Computed values

At the r2SCAN + spin-orbit coupling level, hole transport in In4Cu3Sr8N5 (Immm) (remark: The undoped crystal's own electrons and holes change the coefficient by 10 μV/K or more up to 10²⁰ per cm³ at 300 K, up to 10²¹ at 600 K and up to 10²¹ at 900 K, and the second set's often at heavier doping and lower temperature too. Those values, of which some even have their sign reversed, hang on the overlap, and on giving electrons and holes the same relaxation time. r2SCAN can close a real gap) shows a thermoelectric power (TEP) at 900 K with doping of 1e+18 per cubic centimetre of 8 μV/K, a thermoelectric power (TEP) at 900 K with doping of 1e+19 per cubic centimetre of 8 μV/K and a thermoelectric power (TEP) at 900 K with doping of 1e+20 per cubic centimetre of 9 μV/K.
At the r²SCAN level, ScTa6Cl18 (R-3) shows a DOS effective mass md* of the conduction band of 12 m₀, a CB effective density of states at 300 K of 1.1e+21 cm⁻³, a m*_DOS,h of 10 m₀ and a NV (300 K) of 8e+20 cm⁻³.
According to r2SCAN with HSE06 band edges, a vacancy on the Ti sublattice in Ruddlesden–Popper Ti2Sr3O7 (in the growth that favours it most) has a defect formation energy ΔHD,q (q = +2, EF = EV) of 3.71 eV, a defect formation energy ΔHD,q (q = 0, EF = EV) of 5.33 eV, a defect formation energy ΔHD,q (q = -1, EF = EV) of 6.59 eV, a defect formation energy ΔHD,q (q = -2, EF = EV) of 7.84 eV, a defect formation energy ΔHD,q (q = -3, EF = EV) of 9.11 eV and a defect formation energy ΔHD,q (q = -4, EF = EV) of 10.32 eV.
According to optB86b-vdW, Li (Im-3m) has a longitudinal elastic wave velocity of 5.86 km/s, a transverse elastic wave velocity of 2.81 km/s and a Debye temperature θD of 303 K. As measured, it has a longitudinal speed of sound of 6 km/s, a transverse speed of sound of 2.29 km/s (polycrystal, 295 K, ultrasonic pulse-echo) and a Debye temperature of 352 K (0 K, calorimetric).
According to r2SCAN + spin-orbit coupling, FeRbF4 (P4/mbm) has an anisotropy constant K of 0.092 MJ/m³ and a MAE of 0.053 meV per magnetic atom.
At the r²SCAN level, IrCuIn4 (P4/mmm) shows a principal component of the electric field gradient at the iridium site of -1.33 ×10²¹ V/m², an EFG asymmetry parameter η at the Ir site of 0.00, a magnitude of the Ir quadrupole coupling constant of 26.2 MHz and an Ir NQR frequency ν_NQR (highest line) of 13.1 MHz.
According to HSE06 + spin-orbit coupling, Ta2Ba3S8 (P2/m) has an intrinsic S(600 K) along the σ_max axis of -204 μV/K, an intrinsic thermopower along the second most conductive direction at 600 K of -663 μV/K and an intrinsic Seebeck coefficient along the least conductive principal axis at 600 K of -403 μV/K.
According to r²SCAN, CuNiSr6 (P-31c) has a mean Bader charge on strontium atoms of 0.87 e, a mean Bader charge on nickel atoms of -2.82 e and a mean Bader charge on copper atoms of -2.38 e.
At the r²SCAN level, the 197Au Mössbauer spectrum of Au4PdLa (F-43m) shows a QS(Au) of -2.32 mm/s, a principal component of the electric field gradient at the gold site of -21.9 ×10²¹ V/m² and an EFG asymmetry parameter η at the Au site of 0.00.
At the HSE level, a configurationally random alloy of Sb0.733As1.267Te3 (R-3m) shows a conduction band edge near k = (0.13, 0.13, 0) relative to the VBM of 0.70 eV, an Eg to the CB edge at the BZ-boundary k-point (0.5, 0, 0.5) of 0.76 eV, a conduction band edge near k = (0.07, 0.07, 0) relative to the VBM of 0.82 eV and an Eg to the CB edge at the BZ-boundary k-point (0, 0.5, 1) of 0.86 eV.
According to HSE06 + spin-orbit coupling, electrons in YAs3O9 (Cc) has a thermoelectric power (TEP) at 900 K with doping of 1e+21 per cubic centimetre of -46 μV/K.
According to r2SCAN + spin-orbit coupling, FeMnLa2O6 (C2/m) has an anisotropy constant K of 0.54 MJ/m³.
According to r2SCAN + spin-orbit coupling, CuBaSF (P4/nmm) has a thermopower S (undoped, T = 900 K) of -580 μV/K.
According to r2SCAN+U, SrEuSi2N4 (I-4) has a Curie point Tc of 5.5 K, a T_MFA of 6.9 K, a paramagnetic Curie temperature θp of 6.9 K, a magnon band width of 0.80 meV, a spin-wave stiffness coefficient of 2.4 meV Å² and a magnetic exchange stiffness (Aex) of 0.06 pJ/m.
At the r2SCAN with HSE06 band edges level, an Al-on-Ge substitution in MgGeO3 (Pbca) (site 8c at 0.19 0.03 0.84, in the growth that favours it most) shows a defect formation energy ΔHD,q (q = 0, EF = EV) of 2.12 eV and a defect formation energy ΔHD,q (q = -1, EF = EV) of 3.63 eV.
According to r2SCAN+rVV10, the 197Au Mössbauer spectrum of AuSr6P2N (P2_1/c) has a QS(Au) of -5.86 mm/s, a principal component of the electric field gradient at the gold site of -54.9 ×10²¹ V/m² and an EFG asymmetry parameter η at the Au site of 0.19.
According to r2SCAN+rVV10, NpK3Sb3Se8 (R-3m) has a magnitude of the Sb quadrupole coupling constant of 34.2 MHz and a Sb NQR frequency ν_NQR (highest line) of 9.07 MHz.
According to r2SCAN + spin-orbit coupling, Os2CaBa3O9 (P-3m1) has an anisotropy constant K of 3.16 MJ/m³ and a MAE of 2.1 meV per magnetic atom.
According to r2SCAN with HSE06 band edges, interstitial O in Bi2O6S (C2/c) (in the growth that favours it most) has a defect formation energy ΔHD,q (q = +2, EF = EV) of 1.41 eV.
According to r2SCAN+rVV10 with HSE06 band edges, Bi2In4S9(101) on a Ta3N5(001) substrate (remark: this method missed its lab check) has a conduction band offset ΔEc (positive if lower in the substrate) of -0.56 eV.
According to r2SCAN+rVV10 shifted to the HSE06 gap, C12H13Cl3N4O (P-1) has an Abbe number of 5.3.
At the r2SCAN with HSE06 band edges level, a Cl-on-O substitution in palmierite (K2PbS2O8) (site 6c at 0 0 0.33) shows a number of unpaired electrons (q = +1) of 0.00, a number of unpaired electrons (q = 0) of 1 and a number of unpaired electrons (q = -1) of 0.00.
At the r²SCAN level, Au2Rb6S (Pnnm) shows a principal component of the electric field gradient at the gold site of 2.04 ×10²¹ V/m², an EFG asymmetry parameter η at the Au site of 0.53, a magnitude of the Au quadrupole coupling constant of 27.0 MHz and an Au NQR frequency ν_NQR (highest line) of 14.1 MHz.
At the r2SCAN with HSE06 band edges level, a Nb-on-Te substitution in TeSeO4 (Cc) (in the growth that favours it most) shows a defect formation energy with EF halfway between the VBM and CBM of 1.14 eV.
According to r²SCAN, AuAg2Y3 (P-3m1) has a principal component of the electric field gradient at the gold site of 2.34 ×10²¹ V/m², an EFG asymmetry parameter η at the Au site of 0.00, a magnitude of the Au quadrupole coupling constant of 31.0 MHz and an Au NQR frequency ν_NQR (highest line) of 15.5 MHz.
At the r²SCAN level, BaGeB2S6 (P1) shows a B a-axis RMS displacement at 298 K of 0.085 Å, a B rms displacement from equilibrium along b, ⟨u_b²⟩^(1/2), at 298 K of 0.090 Å, a r.m.s. amplitude of thermal vibration of B along the c-axis at T = 298 K of 0.090 Å, a S a-axis RMS displacement at 298 K of 0.088 Å, a S rms displacement from equilibrium along b, ⟨u_b²⟩^(1/2), at 298 K of 0.092 Å and a r.m.s. amplitude of thermal vibration of S along the c-axis at T = 298 K of 0.089 Å.
At the r²SCAN level, the 193Ir Mössbauer spectrum of IrFeLaGe2 (I-4m2) shows a QS(Ir) of -0.09 mm/s, a principal component of the electric field gradient at the iridium site of -0.54 ×10²¹ V/m² and an EFG asymmetry parameter η at the Ir site of 0.44.
At the r2SCAN with HSE06 band edges level, a Gd-on-Zn substitution in BeZn3O4 (Pmn2_1) (site 2a at 0 0.15 0, in the growth that favours it most) (remark: further charges may be stable) shows a defect formation energy with EF halfway between the VBM and CBM of 0.20 eV.
At the r2SCAN with HSE06 band edges level, Zn vacancy in ilmenite-type ZnGeO3 (R-3) (remark: further charges may be stable) shows a triple donor level (+3/+2) above Ev of 0.59 eV and a triple donor level (+3/+2) below Ec of 3.83 eV.
According to HSE06 + spin-orbit coupling, 2H-MoSe2 (P63/mmc) has a thermoelectric power of the undoped crystal parallel to the a axis at 600 K of -177 μV/K and a Seebeck coefficient Sc of the undoped material at 600 K of -426 μV/K.
At the r2SCAN+rVV10 with HSE06 band edges level, MgO(100) on a PbSe(100) substrate (remark: this method missed its lab check) shows a conduction band offset ΔEc (positive if lower in the substrate) of 4.64 eV.
At the r2SCAN + spin-orbit coupling level, Fe4Hf3Ge4 (Immm) shows an anisotropy constant K of 0.84 MJ/m³ and a MAE of 0.22 meV per magnetic atom.